Calculated properties

When trigonal Sn$_{3}$Cu$_{2}$AuNi$_{6}$ (P$\bar{3}$m1, no. 164) is calculated with DFT-PBEsol, the unit cell dimension a is 4.211 Å, the lattice constant c is 10.40 Å, the density ρ is 10.73 g/cm3, the mean nearest-neighbour distance is 2.540 Å, the minimum first-shell distance around Sn is 2.526 Å and the largest Sn–ligand distance in the first coordination shell is 3.021 Å. We ran DFT-PBEsol on orthorhombic Fe$_{3}$RuW$_{2}$ (Ama2, no. 40) ((010) in-plane biaxial strain of +0.5%) and found that its unit cell dimension a is 7.767 Å, its lattice parameter b is 8.124 Å, its lattice constant c is 4.781 Å, its density ρ is 14.01 g/cm3, its mean nearest-neighbour distance is 2.454 Å and its minimum first-shell distance around W is 2.725 Å. We ran DFT-PBEsol on orthorhombic ZnMgSiO$_{4}$ (Imma, no. 74) and found that its unit cell dimension a is 5.629 Å, its lattice parameter b is 5.759 Å, its lattice constant c is 8.518 Å, its density ρ is 4.372 g/cm3, its mean nearest-neighbour distance is 1.854 Å and its minimum first-shell distance around Zn is 2.031 Å. We ran DFT-PBEsol on Ag3In (Cm) and found that its unit cell dimension a is 15.35 Å, its lattice parameter b is 2.944 Å, its lattice constant c is 10.84 Å, its density ρ is 10.06 g/cm3, its mean nearest-neighbour distance is 2.847 Å and its β (conventional cell) is 117.5 °. Experiment gives Bi2Al4O9 (Pbam) a = 7.72, b = 8.108, c = 5.703 Å (rotating-crystal X-ray diffraction, on the paper's own axes). Experiment gives unstrained Bi2Al4O9 (Pbam) a density of 6.12 g/cm³. When Bi2Al4O9 (Pbam) (-2.25% biaxial strain in the (001) plane) is calculated with DFT-PBEsol, the unit cell dimension a is 7.519 Å, the lattice parameter b is 7.968 Å, the lattice constant c is 5.786 Å, the density ρ is 6.418 g/cm3, the mean nearest-neighbour distance is 1.851 Å and the minimum first-shell distance around O is 1.736 Å. We ran DFT-PBE on GeSiO4 (P63) (at 9 GPa) and found that its unit cell dimension a is 4.785 Å, its lattice constant c is 8.821 Å, its density ρ is 3.127 g/cm3, its mean nearest-neighbour distance is 1.625 Å, its minimum first-shell distance around O is 1.589 Å and its largest O–ligand distance in the first coordination shell is 1.737 Å. We ran DFT-PBE on monoclinic AlIn$_{5}$N$_{3}$As$_{3}$ (Cm, no. 8) (+1.5% [010] uniaxial strain) and found that its unit cell dimension a is 14.70 Å, its lattice parameter b is 3.973 Å, its lattice constant c is 8.848 Å, its density ρ is 5.769 g/cm3, its mean nearest-neighbour distance is 2.233 Å and its minimum first-shell distance around Al is 1.898 Å. When rhombohedral InSc$_{4}$N$_{5}$ (R$\bar{3}$m, no. 166) ((10$\bar{1}$0) in-plane biaxial strain of +0.75%) is calculated with DFT-PBE, the unit cell dimension a is 3.228 Å, the lattice constant c is 39.57 Å, the density ρ is 5.060 g/cm3, the mean nearest-neighbour distance is 2.266 Å, the minimum first-shell distance around N is 2.247 Å and the largest N–ligand distance in the first coordination shell is 2.344 Å. We ran DFT-r2SCAN on orthorhombic SnGeSi$_{6}$ (Amm2, no. 38) (-1.6% [010] uniaxial strain) and found that its unit cell dimension a is 3.963 Å, its lattice parameter b is 7.805 Å, its lattice constant c is 11.30 Å, its density ρ is 3.421 g/cm3, its mean nearest-neighbour distance is 2.384 Å and its minimum first-shell distance around Sn is 2.513 Å. We ran DFT-PBEsol on rhombohedral TiHfPb$_{2}$O$_{6}$ (R3m, no. 160) and found that its unit cell dimension a is 5.680 Å, its lattice constant c is 14.07 Å, its density ρ is 9.335 g/cm3, its mean nearest-neighbour distance is 2.061 Å, its minimum first-shell distance around Hf is 2.006 Å and its largest Hf–ligand distance in the first coordination shell is 2.143 Å. When BaSrHf2O6 (Fm-3m) is calculated with DFT-PBEsol, the unit cell dimension a is 8.252 Å, the density ρ is 8.012 g/cm3, the mean nearest-neighbour distance is 2.234 Å, the minimum first-shell distance around O is 2.063 Å and the largest O–ligand distance in the first coordination shell is 2.063 Å. When Fe3Ni3Se8 (C2/m) (-3% biaxial strain in the (001) plane) is calculated with DFT (LDA), the unit cell dimension a is 11.18 Å, the lattice parameter b is 3.412 Å, the lattice constant c is 12.02 Å, the density ρ is 7.899 g/cm3, the mean nearest-neighbour distance is 2.302 Å and the minimum first-shell distance around Se is 2.271 Å. We ran DFT-PBE on HoRe2Fe10 (Immm) and found that its unit cell dimension a is 4.686 Å, its lattice parameter b is 8.433 Å and its lattice constant c is 8.595 Å. We ran DFT-PBE on rhombohedral Al$_{5}$P$_{3}$As$_{2}$ (R3m, no. 160) and found that its unit cell dimension a is 3.956 Å, its lattice constant c is 48.45 Å, its density ρ is 2.865 g/cm3 and its mean nearest-neighbour distance is 2.403 Å. As measured, unstrained AlAs (zincblende, F-43m) has a density of 3.76 g/cm³ (calculated from lattice parameter). We ran DFT-PBEsol on wurtzite AlAs (P63mc) (-2.4% uniaxial strain along [11-20]) and found that its unit cell dimension a is 4.009 Å, its lattice constant c is 6.613 Å, its density ρ is 3.738 g/cm3, its mean nearest-neighbour distance is 2.441 Å, its minimum first-shell distance around As is 2.441 Å and its largest As–ligand distance in the first coordination shell is 2.464 Å. We ran DFT-r2SCAN on orthorhombic NbTaP$_{2}$ (Imm2, no. 44) (+1.5% [010] uniaxial strain) and found that its unit cell dimension a is 3.307 Å, its lattice parameter b is 3.386 Å, its lattice constant c is 11.38 Å, its density ρ is 8.752 g/cm3, its mean nearest-neighbour distance is 2.534 Å and its minimum first-shell distance around P is 2.530 Å. When orthorhombic AlFeK$_{2}$F$_{7}$ (Imma, no. 74) is calculated with PBE+U, the unit cell dimension a is 7.634 Å, the lattice parameter b is 10.46 Å and the lattice constant c is 7.997 Å. When monoclinic Nb$_{2}$Ti$_{5}$N$_{7}$ (C2/m, no. 12) is calculated with DFT-PBE, the unit cell dimension a is 10.10 Å, the lattice parameter b is 3.036 Å, the lattice constant c is 9.124 Å, the density ρ is 6.241 g/cm3, the mean nearest-neighbour distance is 2.119 Å and the β (conventional cell) is 95.70 °. When tetragonal Ga$_{2}$AlYN$_{4}$ (I$\bar{4}$, no. 82) (+0.8% [001] uniaxial strain) is calculated with DFT-r2SCAN, the unit cell dimension a is 4.678 Å, the lattice constant c is 9.245 Å, the density ρ is 5.112 g/cm3, the mean nearest-neighbour distance is 1.970 Å, the minimum first-shell distance around N is 1.916 Å and the largest N–ligand distance in the first coordination shell is 2.217 Å. We ran DFT-PBEsol on Li8HfO6 (R-3) (at 9 GPa) and found that its unit cell dimension a is 5.303 Å, its lattice constant c is 15.00 Å, its density ρ is 4.501 g/cm3, its mean nearest-neighbour distance is 1.873 Å, its minimum first-shell distance around Li is 1.818 Å and its largest Li–ligand distance in the first coordination shell is 2.538 Å. We ran DFT-PBEsol on CdSiBi2 (P3m1) and found that its unit cell dimension a is 4.527 Å, its lattice constant c is 7.519 Å, its density ρ is 6.947 g/cm3 and its mean nearest-neighbour distance is 2.718 Å. When PdPb2 (I4/mcm) is measured, a = 6.865, c = 5.844 Å (diffraction). We ran DFT-PBEsol on PdPb2 (I4/mcm) and found that its unit cell dimension a is 6.877 Å, its lattice constant c is 5.815 Å, its density ρ is 12.58 g/cm3, its mean nearest-neighbour distance is 2.941 Å, its minimum first-shell distance around Pb is 2.957 Å and its largest Pb–ligand distance in the first coordination shell is 3.669 Å. We ran DFT-PBE on rhombohedral NbTaLi$_{2}$O$_{6}$ (R$\bar{3}$, no. 148) and found that its unit cell dimension a is 5.210 Å, its lattice constant c is 13.85 Å, its density ρ is 5.870 g/cm3, its mean nearest-neighbour distance is 1.998 Å, its minimum first-shell distance around Li is 2.009 Å and its largest Li–ligand distance in the first coordination shell is 2.009 Å. When Sn4S7Se (R3m) is calculated with DFT-PBE, the unit cell dimension a is 7.522 Å, the lattice constant c is 18.20 Å, the density ρ is 4.346 g/cm3 and the mean nearest-neighbour distance is 2.609 Å.